Computed values

KRuO₃ (No. 166), (101̄1)-oriented surface, d_slab = 17.9 Å; HSE06 (remark: doubtful); calculated bandgap 0.26 eV
Fe₁₃Co₂Ir (No. 123); r²SCAN+rVV10; density of states N(E) averaged over approximately EF ± 0.4 eV 0.539 states/eV per atom; spin polarization near the Fermi level -36.08 %; maximum local spin moment 2.875 Bohr magnetons; enthalpy of mixing ΔH_mix from the P4/mmm end members Fe₁₃Ir₃ and Fe₁₃Co₃ 1.514 meV/atom
CdGa₂O₄ (No. 111), Zn(Ga), 1-in-8 replacement; PBEsol; calculated widest DOS gap near the Fermi level EF 1.316 eV; calculated energy of the lowest unoccupied state relative to the highest occupied state 0.000 eV; vs lab value: undoped CdGa2O4 (Fd-3m): band gap = 3.5 eV (powder, diffuse reflectance)
Fe₄Pt₅Ni (No. 123), (110)-oriented surface, d_slab = 7.6 Å; PBEsol; average nearest-neighbor distance 2.595 angstrom; film thickness (nucleus to nucleus) 5.664 angstrom; min. internuclear distance 2.562 angstrom
Sr₂ScO₃Cl (No. 129); MACE-MPA-0 (machine-learned potential); single-crystal elastic constant C44 32.83 GPa; Poisson's ratio (Hill) 0.262; polycrystalline longitudinal sound velocity 5.504 km/s; transverse wave speed cT in a polycrystalline solid 3.126 km/s; Debye temperature ΘD from the average sound velocity 400.4 K
Sc₅Pd₄Si₆ (No. 71), Ag(Pd), Ag doping level: 12.5%; r2SCAN (remark: doubtful: the average over energy may be far from the value at the Fermi level itself, and can even change the other way); density of states N(E) averaged over approximately EF ± 0.4 eV 0.297 states/eV per atom
Mg₃Y₂Au₄ (No. 164), (101̄0)-oriented surface, d_slab = 4.1 Å; r²SCAN+D3(BJ); vacuum work function 3.06 eV
SnAs (No. 107), (100)-oriented surface, d_slab = 4.0 Å; WC (remark: doubtful: it includes the strain energy of another functional's geometry); surface energy 0.59 J/m²